Simulation summary

| compound | symmetry | system | functional | remark | result | experiment |
|---|---|---|---|---|---|---|
| copper chloride CuCl | - | two-dimensional (2D) nanosheet | DFT-LDA | - | calculated direct gap E$_g$,dir 1.954 eV | - |
| NbW2Mo3C6 | P3m1 | - | DFT (PBEsol) | - | ΔH$_f$ -0.2 eV per atom | - |
| fluorite CdF$_2$ | Fm$\bar{3}$m | - | RPBE | without LO-TO splitting | maximum zone-center phonon frequency (no LO-TO splitting) 272 cm^-1 | highest zone-centre phonon 315 cm⁻¹ (300 K, Raman scattering) |
| ZrSe2 | Pca21 | - | DFT (PBEsol) | - | volume per atom 22 Å^3/atom | - |